Calculated properties

Nb2Se [P4/nmm, no. 129]
functional: r2SCAN+D3(BJ)
volume: 18.7 Å³/atom
observed: Nb2Se (C2/m): volume 18.51 Å³/atom (diffraction)

InAl3N3As [P3m1]
functional: SevenNet-l3i5 (machine-learned potential)
remark: doubtful: it relaxed to a cell whose proportions differ from the given one's by over 8%
volume: 14.2 Å³/atom

Sc2RuIr [P4/mmm, no. 123]
functional: r²SCAN
volume: 16.5 Å³/atom

ReAlSn [P4/nmm, no. 129]
functional: r2SCAN-L
volume: 16.8 Å³/atom